Calculations on ScZrTaV [Pmm2] with DFT-r2SCAN yield a calculated band gap of 0.0 eV.
Calculations on CoNiGeSi [P21] (-1.5% biaxial strain in the (010) plane, other dimensions held) with r2SCAN+rVV10 yield a DOS near E_F (about ±0.2 eV) of 0.428 states/eV per atom.
Calculations on orthorhombic SnGeO4 [Cmmm] (-1.5% axial strain in the [001] direction) with mBJ yield a calculated minimum direct band gap of 3.031 eV.
Calculations on baddeleyite-type HfO2 with PET-OMAD-S (machine-learned potential) yield a bulk modulus B of 195 GPa. In the lab, HfO2 (P21/c) shows a bulk modulus of 195 GPa (X-ray diffraction under pressure).
With r2SCAN+D3(BJ)-ATM, we obtain for tetragonal GeSi5N8 [I-4] (biaxially strained by +1.5% in the (100) plane) an average high-frequency dielectric constant of 4.557 and a n_∞ (orientational average) of 2.135.
With GFN1-xTB (tight binding), we obtain for hexagonal W2MoNbS8 [P-6m2] (remark: without LO-TO splitting) a highest phonon wavenumber at q = 0 (without LO–TO splitting) of 441 cm^-1.
Calculations on MgCdZn2O4 [P3m1] with DFT-PBE yield an average electron effective mass of 0.15 mₑ.
Calculations on monoclinic CaV2O6 [C2/m] with BLYP yield a volume per atom of 16 Å³ per atom.
With DFT-PBE, we obtain for trigonal W3SnSSe7 [P3m1] (biaxially strained by -0.8% in the (0001) plane) a DOS near E_F (about ±0.4 eV) of 0.167 states/eV per atom.
With DFT-r2SCAN, we obtain for Ti8Al4CN3 [P-3m1] (+2% biaxial strain in the (0001) plane, other dimensions held) a mean distance to the closest neighbouring atom of 2.295 angstrom, a minimum first-shell distance around C of 2.112 angstrom and a longest C–neighbour distance in the first coordination sphere of 2.112 angstrom.
Calculations on cubic Co [Fm-3m] with DFT-PBE yield a net spin moment of 1.6 μ_B/atom. Experimentally, it has a saturation moment per atom of 1.74 μB (fcc, saturation magnetization).
Calculations on monoclinic Pb2HfGeN4 [Cm] with HSE06@PBE yield a calculated band gap of 2.6 eV.
Calculations on rhombohedral Ti4MoC2N3 [R3m] with DFT-r2SCAN yield an E_form of -1.3 eV/atom.
Calculations on monoclinic Ga3AlN4 [Cm] (Cm ordering, 33% unlike pairs) with r2SCAN+D3(BJ) (remark: doubtful: it includes the strain energy of another functional's geometry) yield an E_form of -0.9 eV/atom.
With PBEsol+D3(BJ), we obtain for tetragonal Bi2MgSnO6 [P4/mmm] (remark: doubtful: the gap is so narrow that the bands may be inverted) a hole effective mass m_h* harmonically averaged over directions of 1.436 mₑ.
Calculations on MgZnO2 [P3m1] with DFT (LDA) yield an E_form of -2.2 eV/atom.
Calculations on wurtzite AlN [P63mc] with GW (G0W0@PBE) yield a calculated minimum direct band gap of 5.535 eV. In experiments on it, the band gap is 6.2 eV (2H, 300 K).
Calculations on orthorhombic WRuIr2O8 [Pmmm] (biaxially strained by -3% in the (001) plane) with SevenNet-l3i5 (machine-learned potential) yield a volume per atom of 11 Å³ per atom.
With SevenNet-0 (machine-learned potential), we obtain for tetragonal Nb3MoCo12 [P4/mmm] ((001) plane strained biaxially by +2%, remaining dimensions unchanged) a strain energy E_s of 12.96 meV atom⁻¹ and an average in-plane stress (tensile positive) of 8.113 GPa.
With DFT-PBE, we obtain for orthorhombic HfMoCo2Si2 [Pmc21] (biaxially strained by -0.75% in the (001) plane) a DOS near E_F (about ±0.4 eV) of 0.566 states/eV per atom, a strain energy E_s of 1.847 meV atom⁻¹ and an average in-plane stress (tensile positive) of -2.902 GPa.
Calculations on InAlO3 [Imma] (+2% biaxial strain in the (010) plane) with DFT-PBE yield an a of 5.415 angstrom, a lattice parameter b of 7.489 angstrom, a lattice parameter c of 5.211 angstrom, a density of 5.965 g cm⁻³, a mean distance to the closest neighbouring atom of 1.981 angstrom and a minimum first-shell distance around O of 1.942 angstrom.
With PBE0@PBE, we obtain for orthorhombic SrCdS2O8 [Amm2] (at the lattice parameters of CaCdS2O8) a calculated band gap of 6.3 eV.
With DFT (LDA), we obtain for cubic K [Fm-3m] a DOS near E_F (about ±0.2 eV) of 0.724 states/eV per atom, an average band velocity magnitude at E_F of 8.077 10⁵ m/s and a ΔE vs. BCC of 0.83 meV atom⁻¹.
With DFT-PBE, we obtain for monoclinic Sc2GaAl3N6 [Cm] a density of 4.576 g cm⁻³ and a mean distance to the closest neighbouring atom of 2.066 angstrom.
With DFT-r2SCAN, we obtain for rhombohedral GaBAsBi [R3m] a DOS near E_F (about ±0.2 eV) of 0.350 states/eV per atom.
Calculations on monoclinic Sb8Te3Se9 [Pm] (+1% axial strain in the [010] direction) with PBE+D3(BJ) yield a longest Te–neighbour distance in the first coordination sphere of 2.963 angstrom and an average transverse strain of -0.322 %.
Calculations on monoclinic GaAlAsP [Pm] (-3% axial strain in the [010] direction) with DFT-PBEsol yield an a of 5.637 angstrom, a lattice parameter b of 3.815 angstrom, a lattice parameter c of 7.872 angstrom, a density of 3.975 g cm⁻³, a mean distance to the closest neighbouring atom of 2.377 angstrom and a minimum first-shell distance around As of 2.414 angstrom.
With DFT-PBEsol, we obtain for trigonal TiSi3O8 [P3m1] (biaxially strained by +3% in the (10-10) plane) (remark: doubtful) an average electron effective mass of 5.12 mₑ.
Calculations on monoclinic Cu2InAlO4 [C2/m] (biaxially strained by -0.5% in the (001) plane) with AM05 (remark: doubtful) yield a hole effective mass m_h* harmonically averaged over directions of 3.175 mₑ.
Calculations on β-GaSe [P63/mmc] with DFT (LDA) (remark: without LO-TO splitting) yield a highest phonon wavenumber at q = 0 (without LO–TO splitting) of 316 cm^-1. When it is measured, the highest zone-centre phonon is 306.4 cm⁻¹ (hexagonal layered (beta), single crystal, Raman scattering).
Calculations on an atomically thin sheet of MoS2 (biaxially strained in plane by -0.8%) with DFT-PBE yield a calculated minimum direct band gap of 1.908 eV.
Calculations on B6P [R-3m] (at 1.5 GPa) with DFT-PBE yield a volumetric strain of -0.745 %.